With PET-OMat-S (machine-learned potential), we obtain for trigonal AlGaN₃Sc (P3m1) (remark: without LO-TO splitting) a highest-frequency Γ mode without LO–TO splitting of 680 1/cm.
With AM05, we obtain for orthorhombic Al₂InN₄Y (Pmmm) (remark: doubtful) an electron effective mass m* of 0.30 m_0.
Calculations on rhombohedral BiSbSe₂Te (R3m) (uniaxial strain ε = +2% along [11̄00]) with GLLB-SC yield a theoretical E_g (direct) of 0.193 eV. In experiments on unstrained BiSbSe2Te (tetradymite solid solution, R-3m), the band gap is 0.3 eV (77 K, scanning tunneling spectroscopy).
With PBEsol, we obtain for monoclinic IrO₄Ti (P2₁/c) (uniaxial strain ε = -1.5% along [001]) a mean density of states in a window of roughly ±0.4 eV centred on E_F of 0.380 states/eV per atom, an E(ε) − E(0) of 1.366 meV atom⁻¹ and a longitudinal stress in uniaxial tension (+) or compression (−) of -2.598 GPa.
With r2SCAN, we obtain for rhombohedral Hf₃N₄Ta (R3̄m) (P = 1.5 GPa) (remark: doubtful) a c-axis length of 30.95 angstrom.
With PBE, we obtain for orthorhombic GaIn₂PSb₂ (Imm2) a mean atomic volume of 30.7 Å³ per atom.
Calculations on Fe6PtGa (P4/mmm) with PBE+rVV10L (remark: doubtful: it includes the strain energy of another functional's geometry) yield a formation energy per atom of -0.09 eV atom⁻¹.
With PET-OMat-S (machine-learned potential), we obtain for tetragonal CsO₆Sn₂Y (P4/mmm) (remark: without LO-TO splitting) a highest-frequency Γ mode without LO–TO splitting of 741 1/cm.